First-principles data

Formula, Space group, System, lab value, Method, Remark, Result
1T-tin diselenide, -, +2% uniaxial strain along [0001], unstrained SnSe2 (P-3m1): c = 6.09 Å (X-ray diffraction), r2SCAN+D3(BJ), doubtful: two programs disagree under rev-vdW-DF2, c 6.347 Å
Cd2Zn4S5Se, "R3m, #160", -, -, PBE0, -, average volume per atom 22.2 Å3/atom
Cd2Pb2STe3, P3m1, -, -, revM11, -, computed bandgap energy 5.44 eV
Rb2Sc2F4BrCl3, "I4mm, #107", -, -, BEEF-vdW, -, average volume per atom 25.1 Å3/atom